WHfTe4 [P3m1], under an applied pressure of 6 GPa | rev-vdW-DF2 | volume: 24.6 Å³/atom
BaNi3Mn4O12 [R-3] | PBE+U | volume: 10.6 Å³/atom
NaO [Immm] | PET-MAD-S 1.6+D3(BJ) (machine-learned potential) | volume: 12.5 Å³/atom; vs experiment: NaO (P-62m): volume = 12.40 Å³/atom (diffraction)
Cd2SiO4 [I-42d] | r2SCAN | volume: 13.8 Å³/atom